## NiCoB2 (Pmn2_1)
MACE-MPA-0 (machine-learned potential) results
shear modulus (Hill average): 109.3 GPa
Young's modulus (Hill average): 288.1 GPa

## rock-salt ScS (Fm-3m), (001) surface, 10.3 Å film
LDA results
density of states within about 0.2 eV of the Fermi level: 0.646 states/eV per atom

## Ge2CrWTe6, two-dimensional crystal
PBEsol results
remark: doubtful: a missing or small moment may come from starting with too little spin, or none
magnetic moment: 0.27 μB/atom

## RuWO4 (Cmmm)
PBEsol results
bulk modulus: 281 GPa

## ordered Hf0.5Ti0.5O2 (100) (I-4m2), 7.8 Å thick layer
PBE results
surface energy: 0.64 J/m2

## ZnZr2, (100)-cut slab, roughly 8 angstroms thick
WC results
density of states within about 0.2 eV of the Fermi level: 1.183 states/eV per atom

## K3As (P63/mmc), Ca substituting for K (11-fold site), 5.56% Ca
HSE06+D3(BJ) results
calculated widest gap near the Fermi level: 0.333 eV
net spin moment of the cell: 1 μB
largest spin moment on one atom: 0.007 μB

## Al3Ga2InN6 (P3m1), substitutional Ge on the Ga site (site 1 of 2), site fraction 1/6
AM05 results
remark: doubtful
net spin moment of the cell: 0.001 μB
largest spin moment on one atom: 0.000 μB

## MoTaS3Te (P3m1), neutral Ta-site vacancy, vs. pure elements, 24 atoms/cell
r2SCAN+D3(BJ) results
formation energy: 5.84 eV

## AlGa2As2Sb (P3m1)
PBE results
lattice constant a: 4.179 Å
lattice constant c: 10.23 Å
density: 4.701 g/cm³
mean distance to the nearest neighbour: 2.522 Å
shortest distance between two atoms: 2.488 Å

## SnSi5C3Ge3 (Cm)
PBE results
formation energy: 0.34 eV/atom

## cubic perovskite CsCaCl3 (Pm-3m), Na substituting for Ca, 1 in 7
vdW-DF-cx results
remark: doubtful: it includes the strain energy of another functional's geometry
substitution energy: 4.86 eV

## body-centered cubic lithium (110), 4.9 Å thick layer
r2SCAN results
surface energy: 0.49 J/m2

## TlAgTe (010) (Pnma), 9.9 Å thick layer
HSE06@PBE results
remark: doubtful: the cells may differ in a second way, such as a distortion that only some of them made, so their differences needn't come from the stated change
calculated smallest direct gap: 1.807 eV

## Al8WTi3 (Amm2), neutral Al on the Ti site (site 3 of 3), supercell of 36 atoms
r2SCAN+D3(BJ) results
density of states within about 0.4 eV of the Fermi level: 0.462 states/eV per atom

## SbOBr (antimony oxybromide) (P4/nmm)
HSE06 results
calculated smallest direct gap: 2.824 eV

## BiSbSe2Te (R3m), sheet, 1 layer
SCAN results
ionization potential: 5.76 eV

## Zn2Cd4Te3S3 (C2)
PET-MAD-S 1.6+D3(BJ) (machine-learned potential) results
bulk modulus: 52 GPa

## YNbO4 (P21)
PBE results
volume: 12.3 Å³/atom
measured: YNbO4 (C2/c): volume 12.36 Å³/atom (diffraction)

## Ga3As2Sb (010) (Cc), 7.1 Å thick layer
BLYP results
ionization potential: 4.39 eV

## CdZrO3 (R3c), Y substituting for Zr, 1 in 6
PBEsol results
lattice constant a: 5.569 Å
lattice constant c: 14.70 Å
mean distance from the doped site to its 6 nearest neighbours: 2.244 Å
change in volume per atom: 1.982 %

## ordered In0.75Ga0.25Se (P3m1), neutral Ga on the In site (site 3 of 3), vs. pure elements, 32 atoms/cell
PBE+D3 results
remark: doubtful: it includes the strain energy of another functional's geometry
formation energy: -0.15 eV

## Hg2Cd2S3Se (R3m), substitutional Sb on the Hg site (next to 3 S and 1 Se), site fraction 1/8
PET-MAD-S 1.6 (machine-learned potential) results
substitution energy: 1.06 eV

## Pt2TiTeSSe4, two-dimensional crystal
PET-OMat-S (machine-learned potential) results
energy of mixing from TiPt2S2Se4 and TiPt2Te2Se4 as such sheets: 42.22 meV/atom

## Re3MoS4Te4 (R3m)
PW91 results
density of states within about 0.4 eV of the Fermi level: 0.257 states/eV per atom

## ordered In0.25Ga0.75Se, substitutional Zn on the In site in a sheet, site fraction 1/4
r2SCAN results
net spin moment of the cell: 1 μB
largest spin moment on one atom: 0.103 μB

## MgWO4 (magnesium tungstate) (I4_1/amd)
PBE0@PBE results
calculated smallest direct gap: 6.878 eV
measured: MgWO4 (wolframite, monoclinic, P2/c): band gap 4.06 eV

## Al2LuLaO6 (R3)
PBE results
formation energy: -3.30 eV/atom

## bromellite (beryllium oxide)
PBEsol results
formation energy: -2.85 eV/atom
measured: formation enthalpy -608 kJ/mol, or -3.15 eV/atom (298 K)

## ε-indium sulfide
LDA results
calculated band gap: 0.24 eV
measured: In2S3 (I41/amd): band gap 2.12 eV (powder, optical characterisation)

## cubic Laves phase Fe2Hf
PBE results
density of states within about 0.4 eV of the Fermi level: 0.790 states/eV per atom
spin polarisation near the Fermi level: -7.56 %
largest spin moment on one atom: 1.917 μB

## SnZrS2Se2 (P3m1), substitutional Fe on the Sn site (next to 6 S), site fraction 1/6
LDA results
remark: doubtful: the moment doesn't fit the electron count, so bands are partly filled on this k-mesh
calculated gap between filled and empty levels: 0.000 eV